Simulation summary

As measured, Ti2InC (P63/mmc) has a = 3.13, c = 14.06 Å (MAX phase) and a density of 6.2 g/cm³ (theoretical density from lattice parameters). When Ti2InC MAX phase is calculated with r2SCAN meta-GGA, the lattice constant a is 3.131 Å, the lattice constant c is 14.14 Å, the density is 6.156 g/cm³, the mean distance to the nearest neighbour is 2.347 Å, the shortest distance from In to its first shell of neighbours is 3.024 Å and the longest distance from In to its first shell of neighbours is 3.131 Å.

We ran r2SCAN meta-GGA on trigonal Ga2AlP2Sb [P3m1] (under 1.5 GPa pressure) and found that its lattice constant a is 3.992 Å, its lattice constant c is 9.802 Å, its density is 4.297 g/cm³, its mean distance to the nearest neighbour is 2.392 Å, its shortest distance from Ga to its first shell of neighbours is 2.345 Å and its longest distance from Ga to its first shell of neighbours is 2.624 Å.

When trigonal Hg2ZnSe3 [P3m1] is calculated with DFT (PBEsol), the lattice constant a is 4.210 Å, the lattice constant c is 10.39 Å, the density is 7.323 g/cm³, the mean distance to the nearest neighbour is 2.546 Å, the shortest distance from Hg to its first shell of neighbours is 2.622 Å and the longest distance from Hg to its first shell of neighbours is 2.637 Å.

When Al4NSb3 [I-42m] (+4.5% uniaxial strain along [110]) is calculated with r2SCAN meta-GGA, the lattice constant a is 5.877 Å, the lattice constant c is 10.81 Å, the density is 4.336 g/cm³, the mean distance to the nearest neighbour is 2.229 Å, the shortest distance from Al to its first shell of neighbours is 1.957 Å and the longest distance from Al to its first shell of neighbours is 1.967 Å.

Experiment gives Ti (P6/mmm) a = 4.625, c = 2.813 Å (ω). Experiment gives Ti (P63/mmc) a density of 4.5 g/cm³ (298 K). We ran r2SCAN meta-GGA on omega-phase Ti and found that its lattice constant a is 4.568 Å, its lattice constant c is 2.824 Å, its density is 4.672 g/cm³, its mean distance to the nearest neighbour is 2.700 Å and its mean distance from Ti to its 11 nearest neighbours is 2.897 Å.

In experiments on unstrained TiSe2 (hexagonal, P-3m1), the density is 5.26 g/cm³. We ran r²SCAN+D3(BJ) on TiSe2 [P63mc] (+1.6% biaxial strain in the (0001) plane) and found that its lattice constant a is 3.589 Å, its lattice constant c is 12.21 Å, its density is 5.020 g/cm³, its mean distance to the nearest neighbour is 2.557 Å, its shortest distance from Se to its first shell of neighbours is 2.556 Å and its longest distance from Se to its first shell of neighbours is 2.561 Å.

In the lab, PbCl2 (Pnma) shows a density of 5.85 g/cm³ (specific gravity). We ran HSE06 hybrid DFT on monoclinic PbCl2 [P21/m] and found that its lattice constant a is 5.566 Å, its lattice constant b is 4.560 Å, its lattice constant c is 7.573 Å, its density is 5.068 g/cm³, its mean distance to the nearest neighbour is 2.890 Å and its β of the conventional cell is 108.5 °.

When trigonal GaAl2P2As [P3m1] is calculated with r2SCAN meta-GGA, the lattice constant a is 3.914 Å, the lattice constant c is 9.582 Å, the density is 3.404 g/cm³, the mean distance to the nearest neighbour is 2.380 Å, the shortest distance from Ga to its first shell of neighbours is 2.387 Å and the longest distance from Ga to its first shell of neighbours is 2.450 Å.

We ran r2SCAN meta-GGA on rhombohedral BeCuP [R-3m] and found that its lattice constant a is 3.759 Å, its lattice constant c is 18.40 Å, its density is 4.580 g/cm³ and its mean distance to the nearest neighbour is 2.261 Å.

As measured, GeSe2 (layered, α-GeS2 type, P21/c) has a density of 4.39 g/cm³. We ran DFT (PBEsol) on trigonal GeSe2 [P-3m1] and found that its lattice constant a is 3.574 Å, its lattice constant c is 6.116 Å, its density is 5.659 g/cm³, its mean distance to the nearest neighbour is 2.558 Å and its mean distance from Se to its 6 nearest neighbours is 3.066 Å.

Experimentally, CuInTe2 (I-42d) has a density of 6.02 g/cm³ (298 K). We ran r2SCAN meta-GGA on rhombohedral CuInTe2 [R3m] and found that its lattice constant a is 4.394 Å, its lattice constant c is 21.73 Å, its density is 5.944 g/cm³ and its mean distance to the nearest neighbour is 2.645 Å.

As measured, Mg2TiO4 (Fd-3m) has a = 8.44 Å (qandilite, powder, 298 K, after cooling from 890 C, X-ray diffraction) and a density of 3.52 g/cm³ (293 K). We ran HSE06 hybrid DFT on normal spinel Mg2TiO4 and found that its lattice constant a is 8.367 Å, its density is 3.639 g/cm³, its mean distance to the nearest neighbour is 1.903 Å and its shortest distance from Ti to another atom is 1.833 Å.

When NbSiAs (P4/nmm) is measured, a = 3.491, c = 7.899 Å (diffraction). When NbSiAs [P4/nmm] is calculated with r2SCAN meta-GGA, the lattice constant a is 3.503 Å, the lattice constant c is 7.921 Å, the density is 6.694 g/cm³, the mean distance to the nearest neighbour is 2.612 Å, the shortest distance from Nb to its first shell of neighbours is 2.669 Å and the longest distance from Nb to its first shell of neighbours is 2.846 Å.

When trigonal HfZr2S3Se3 [P3m1] is calculated with r²SCAN+D3(BJ), the lattice constant a is 3.715 Å, the lattice constant c is 18.06 Å, the density is 5.337 g/cm³ and the mean distance to the nearest neighbour is 2.597 Å.

When Rh2CdIn3 [Fmmm] is calculated with r2SCAN meta-GGA, the lattice constant a is 5.996 Å, the lattice constant b is 9.076 Å, the lattice constant c is 9.272 Å, the density is 8.722 g/cm³ and the mean distance to the nearest neighbour is 2.733 Å.

When trigonal NaSrRhF6 [P312] is calculated with r2SCAN meta-GGA, the lattice constant a is 5.508 Å, the lattice constant c is 5.163 Å, the density is 4.009 g/cm³ and the mean distance to the nearest neighbour is 2.065 Å.